Formula	Symmetry	Case	Method	Remark	Result	measured
NaSn<sub>4</sub>Se<sub>8</sub> (10-17)	R-3m, No. 166	-	r2SCAN+rVV10	-	surface energy per unit area 0.3 J m⁻²	-
Cr3Ir7	Amm2	-	r2SCAN meta-GGA	-	largest local moment 2.13 μ_B; magnetic polarization J 0.00 T; magnitude of the spin polarisation P at the Fermi energy 0.00 %	-
TaReSi	P-62m, No. 189	-	r2SCAN+rVV10, harmonic	-	r2SCAN-calculated lowest optical vibrational frequency at Γ (minus sign for imaginary modes) 80 cm⁻¹; highest optical phonon frequency at the Gamma point calculated with r2SCAN without LO/TO splitting 474 cm⁻¹; DFT (r2SCAN) frequency of the lowest-lying period-doubling lattice mode (imaginary taken as negative) 48 cm⁻¹; frequency of the most unstable phonon mode from r2SCAN (negative, or 0 if all modes are stable) 0 cm⁻¹; upper limit of the r2SCAN phonon spectrum 515 cm⁻¹; r2SCAN phonon frequency averaged over all modes 219 cm⁻¹	-
BaBi<sub>2</sub>Nb<sub>2</sub>O<sub>9</sub> (barium bismuth niobate)	I4/mmm, No. 139	-	HSE06 hybrid DFT	-	calculated energy gap 2.9 eV	band gap = 3.2 eV (powder, UV-visible absorption)
NaCo2(SeO4)2(OH)·H2O	Cm, monoclinic	-	r2SCAN+U	-	largest local moment 2.59 μ_B; magnetic polarization J 0.00 T; magnetic energy difference ΔE = E<sub>other</sub> − E<sub>FM</sub> (lowest-energy other order) -3 meV per magnetic atom	-
Hg<sub>2</sub>In<sub>5</sub>Te<sub>2</sub> (210)	Cmce, No. 64	-	r2SCAN+rVV10	-	workfunction 4.0 eV	-
Fe6Ga5	C2/m	-	r2SCAN, for the best-conducting or the mean polarisation	above a zero of ε1 at 4.21 eV that is too damped to count	first plasmon energy E<sub>p</sub> (best-conducting or mean polarisation) 17.27 eV	-
Zr<sub>3</sub>NbC	C2/m, No. 12	-	r2SCAN meta-GGA	-	300 K resistivity of 8-nm-wide square nanowires from r2SCAN, corrected for spin-orbit interaction where applicable 108.3 μΩ·cm; Drude relaxation time at 300 K (r2SCAN, with any spin-orbit correction) 9.5 fs; phonon-limited resistivity at 77 K from the Ziman formula (r2SCAN, including any spin-orbit correction) 14.05 μΩ·cm; plasma frequency (r2SCAN, with any SOC correction) 2.39 eV; phonon-limited TCR at 300 K (r2SCAN, including any SOC correction) 0.373 % per K; ratio of worst-direction to best-direction resistivity in r2SCAN, after any SOC correction 1.31	-
half-Heusler yttrium platinum bismuthide	-	-	DFT (PBEsol)	-	ρ<sub>calc</sub> 11.13 g cm⁻³; energy above the lowest-energy combination of other phases -149 meV atom⁻¹; total density of states (TDOS) at E<sub>F</sub> 0.02 per eV per atom	-
ScCrTeO<sub>6</sub>	P-31c, No. 163	-	r2SCAN+U	-	largest local moment 2.42 μ_B; magnetic polarization J 0.00 T; magnetic energy difference ΔE = E<sub>other</sub> − E<sub>FM</sub> (lowest-energy other order) -7 meV per magnetic atom	-
FeOF (iron oxyfluoride)	P4<sub>2</sub>/m, No. 84	-	r2SCAN+U	-	mean atomic volume 11 Å^3/atom	-
Zr<sub>8</sub>O<sub>3</sub>N<sub>2</sub>	R-3m, No. 166	-	r2SCAN meta-GGA	-	electrical resistivity at 300 K 118 μΩ·cm	-
CaGd<sub>2</sub>Te<sub>4</sub>	I-42d, No. 122	temperature: 300	r2SCAN meta-GGA	without scattering by spins	r2SCAN-BTE phonon thermal conductivity at 300 K, maximised over all directions 0.49 W m⁻¹ K⁻¹; isotropic average of the lattice thermal conductivity tensor at 300 K without isotopic disorder (phonon Boltzmann equation, r2SCAN meta-GGA) 0.47 W m⁻¹ K⁻¹; phononic thermal conductivity κ<sub>ph</sub> parallel to the crystallographic a axis at 300 K from the BTE at the r2SCAN level 0.45 W m⁻¹ K⁻¹; b-axis lattice thermal conductivity at 300 K from the Boltzmann transport equation with r2SCAN 0.45 W m⁻¹ K⁻¹; lattice thermal conductivity along [001] at 300 K obtained by solving the BTE with r2SCAN force constants 0.49 W m⁻¹ K⁻¹	-
CdGa<sub>4</sub>Sb<sub>4</sub>S	R3m, No. 160	temperature: 900, doping: 19	a constant relaxation time in r2SCAN with spin-orbit coupling	-	CRTA Seebeck coefficient α at 900 K for 10¹⁹ cm⁻³ electron doping -182 μV/K; Seebeck coefficient at 900 K and a hole concentration of 10¹⁹ cm⁻³ in the constant relaxation time approximation 176 μV/K	-
SnSe<sub>2</sub> (tin diselenide)	Pa-3, No. 205	-	HSE06 hybrid DFT	-	calculated energy gap 0.0 eV	SnSe2 (P-3m1): band gap = 1.0 eV
LiLaTiO<sub>4</sub>	P4/nmm, No. 129	-	HSE06 hybrid DFT	-	lattice thermal conductivity κ<sub>a</sub> at 300 K (Boltzmann transport, HSE06 hybrid functional) 6.92 W m⁻¹ K⁻¹; HSE06 phonon thermal conductivity in the b direction at 300 K from Boltzmann transport theory 6.92 W m⁻¹ K⁻¹; HSE06 lattice thermal conductivity κ<sub>lat</sub> in the c direction at 300 K from the phonon Boltzmann equation 4.21 W m⁻¹ K⁻¹; κ-weighted median phonon MFP (HSE06, BTE, 300 K) 10.0 nm; direction-averaged LTC in the isotopically pure limit at 300 K (phonon BTE at the HSE06 level) 6.07 W m⁻¹ K⁻¹; four-phonon scattering rate normalized to the total rate for heat-carrying phonons at 300 K (BTE at the HSE06 level) 11.9 %	-